DFT results

According to PBEsol, Na<sub>6</sub>H<sub>2</sub>ClF<sub>3</sub> [Cm, No. 8] has a shear modulus (Hill average) of 20.48 GPa, a Young's modulus (Hill average) of 50.68 GPa, a Poisson's ratio (Hill average) of 0.237, a longitudinal speed of sound in a polycrystal of 5.180 km/s and a transverse speed of sound in a polycrystal of 3.040 km/s.
At the WC level, Li<sub>3</sub>MgIr<sub>4</sub>Zn<sub>4</sub> [Cm, No. 8] (remark: doubtful: it includes the strain energy of another functional's geometry) shows a formation energy of -0.17 eV/atom.
According to r2SCAN, CsRbLi<sub>2</sub>GeO<sub>4</sub> [P-1, No. 2] has a volume of 15.7 Å³/atom.
At the PET-OMat-S (machine-learned potential) level, ZrMoSiC<sub>3</sub> [P3m1, No. 156] shows a volume of 13.3 Å³/atom.
When Cu2ZnSiS4 (Pmn21) is measured, the volume is 18.26 Å³/atom (296 K, diffraction). At the r2SCAN level, wurtz-stannite Cu<sub>2</sub>ZnSiS<sub>4</sub> shows a volume of 17.9 Å³/atom.
When LaFeO3 (Pnma) is measured, the ordered moment is 4.6 μB (for Fe). According to WC, LaFeO<sub>3</sub> [R-3c, No. 167] (spins up-down-up-down) (remark: doubtful) has a largest spin moment on one atom of 3.694 μB and an energy relative to the parallel start of 114.5 meV per Fe atom.
According to PBEsol, LuMnAl [Imma, No. 74] has a density of 8.310 g/cm³, a mean distance to the nearest neighbour of 2.739 Å, a lattice constant a of 5.145 Å, a lattice constant b of 5.389 Å, a lattice constant c of 7.406 Å and a mean distance from the Lu site to its 16 nearest neighbours of 3.117 Å.
According to r2SCAN, FeSbTe [P2<sub>1</sub>/c, No. 14] (+1.5% uniaxial strain along [100]) has a volume of 20.5 Å³/atom.
According to PET-OMat-S (machine-learned potential), Pd<sub>4</sub>Zn<sub>5</sub> [I4/mmm, No. 139] has a shear modulus (Hill average) of 25.93 GPa, a Young's modulus (Hill average) of 72.41 GPa, an elastic constant C11 of 138.3 GPa, an elastic constant C12 of 102.2 GPa, an elastic constant C13 of 107.9 GPa and an elastic constant C33 of 136.8 GPa.
At the HSE06 level, ordered CdSe<sub>0.8</sub>Te<sub>0.2</sub> [R3m, No. 160] (-0.5% biaxial strain in the (11-20) plane) shows a strain normal to the (11-20) plane of 0.474 %.
According to MACE-MPA-0 (machine-learned potential), Ti<sub>3</sub>Ni<sub>13</sub> [P-6m2, No. 187] has a volume of 11.6 Å³/atom.
According to HSE06+D3, TeSO4 [C2/c] (remark: doubtful) has a mean electron effective mass of 2.03 m_e.